Calculated properties

DFT (r2SCAN) gives the (10-10) surface of ThMnCo4 [P-6m2] a surface formation energy of 1.83 J/m2. r²SCAN+rVV10 gives a (110)-oriented surface of calcium lead telluride (CaPbTe₂) [P4/mmm, #123] an IP of 4.64 eV. AMSET (on r²SCAN's bands) predicts that CuP4Se4I [Cmce] has an electron drift mobility in the PV cell of 11.8 cm2/V·s and a hole drift mobility in the PV cell of 25.9 cm2/V·s. DFT (r2SCAN) predicts that Ni₂InSbO₆ [R3, #146] has an E_f of -1.50 eV/atom. r²SCAN+rVV10 gives intermetallic HfBi [Cmcm, #63] an elastic shear modulus of 57 GPa and a Young's modulus of 143 GPa. r²SCAN+rVV10 predicts that Ga₂GeTe [I4̄2d, #122] has an atomic volume of 26.1 Å³/atom. r²SCAN+rVV10 predicts that MgPt2Ge [Cmcm] has an elastic shear modulus of 49 GPa and a Young's modulus of 131 GPa. DFT (r2SCAN) predicts that intermetallic Hf₃Co₈Ga [R3m, #160] has an E_f of -0.26 eV/atom. r²SCAN+rVV10 gives lead bismuth sulfide (Pb₅Bi₂S₈) [P3̄m1, #164] a crystal density of 7.24 g/cc, a decomposition energy (negative if stable) of 16 meV per atom and an energy of cohesion of 3.58 eV/atom. derived from VASP (r²SCAN) and from the RPA on formation and cohesion (on r²SCAN's orbitals) gives rh-In₂O₃ an absolute deviation of the functional's formation energy E_f from the RPA value of 0.017 eV/atom. DFT (r2SCAN) gives intermetallic Zr₅Sn₃(101̄0) surface [P6₃/mcm, #193] a surface formation energy of 1.58 J/m2. hybrid DFT (HSE06) gives SbI [C2/m] a calculated Eg (direct) of 1.49 eV. DFT (r2SCAN) gives β-NaAlO₂ a K0 of 88 GPa. PBEsol+DMFT at 600 K, paramagnetic gives intermetallic MnGa₄ [Pnnm, #58] (double counting: following, bands: pbesol, kelvin: 600) a paramagnetic DMFT band gap of 0.0 eV, a largest persistent on-site moment along one axis in the paramagnetic DMFT solution of 4.38 Bohr magnetons and a largest instantaneous local magnetic moment along one axis from DMFT of 4.462 Bohr magnetons. As measured, MnGa4 (Im-3m) has a band gap of 0 eV (a metal, no gap). DFT (r2SCAN) gives zinc tantalum oxide (ZnTa₂O₆) [Imm2, #44] an atomic volume of 12.1 Å³/atom. As measured, ZnTa2O6 (Pbcn) has a volume of 11.32 Å³/atom (diffraction). r²SCAN+rVV10 gives copper indium gallium sulfide (Cu₂InGaS₄) [I4̄2m, #121] a K0 of 84 GPa.